[r²SCAN] Ba₂Cu₃O₆ (space group Pmmm): volume = 16.0 Å³/atom
[r²SCAN+rVV10] PbLu₂O₄ (space group Cmcm): volume = 14.3 Å³/atom
[r²SCAN] Zr₃Fe₄Ge₄ (space group I4/mmm): volume = 15.9 Å³/atom
[r²SCAN+rVV10] HgReCl₆ (space group R-3): volume = 23.4 Å³/atom
[PBE] Ti₂NiAs (space group Pmn2₁): volume = 15.1 Å³/atom
[r²SCAN] stillwellite-type SrBPO₅: volume = 11.6 Å³/atom; vs experiment: volume 11.75 Å³/atom (diffraction)
[r²SCAN] Fe₅O₈ (space group C2/m): volume = 10.4 Å³/atom
[r²SCAN+rVV10] Mg₂Al₂SbN₅ (space group P1): volume = 12.1 Å³/atom
[vdW-DF-cx] rock salt TlBr (space group Fm-3m): volume = 35.8 Å³/atom; vs experiment: TlBr (Pm-3m): volume 31.52 Å³/atom (diffraction)
[r²SCAN] InPaO₄ (space group I4₁/a): volume = 12.8 Å³/atom
[r²SCAN] CaPdZn (space group Pnma): volume = 19.9 Å³/atom
[r²SCAN] Li₆Ir₂Ga₃ (space group R-3m): volume = 13.7 Å³/atom